Calculated properties

* orthorhombic Zr₂RhB₆ (Pbam, No. 55): r2SCAN meta-GGA mean atomic volume 10 Å3/atom
* ZnGaAlTe4 (I-4): r2SCAN+rVV10 mean atomic volume 30 Å3/atom
* monoclinic LaCeBr₅ (P2₁/m, No. 11): r2SCAN+U mean atomic volume 33 Å3/atom
* C16H6N4O4 (P21): r2SCAN+rVV10 mean atomic volume 10 Å3/atom; vs experimental value: volume = 10.83 Å³/atom (100 K, diffraction)